Computed values

antifluorite magnesium stannide
functional: DFT-LDA
remark: doubtful
modulus of rigidity (Hill average): 32.92 GPa
VRH-averaged elastic modulus E: 80.40 GPa
elastic constant C11: 86.96 GPa
elastic constant C12: 28.60 GPa
elastic constant C44: 35.68 GPa
isotropic Poisson ratio (VRH): 0.221
lab value: shear modulus 34.2 GPa (Voigt average from measured stiffnesses), C11 82.4 GPa (300 K), C12 20.8 GPa (sound velocities), C44 36.6 GPa (sound velocities)

Fe8Co7Ni (space group P4/mmm)
functional: MEAM (force field)
modulus of rigidity (Hill average): 76.41 GPa
VRH-averaged elastic modulus E: 204.4 GPa
elastic constant C11: 244.7 GPa
elastic constant C12: 192.6 GPa
elastic constant C13: 193.4 GPa
elastic constant C33: 241.0 GPa

AlBNP (space group P3m1), lattice fixed to that of AlBNAs
functional: SevenNet-0 (machine-learned potential)
modulus of rigidity (Hill average): 45.51 GPa
VRH-averaged elastic modulus E: 118.1 GPa
elastic constant C11: 165.6 GPa
elastic constant C12: 64.62 GPa
elastic constant C13: 63.83 GPa
elastic constant C33: 157.6 GPa

TlAlSb2 (space group P-4m2)
functional: r²SCAN
modulus of rigidity (Hill average): 23.35 GPa
VRH-averaged elastic modulus E: 59.62 GPa
elastic constant C11: 81.16 GPa
elastic constant C12: 20.42 GPa
elastic constant C13: 33.30 GPa
elastic constant C33: 63.69 GPa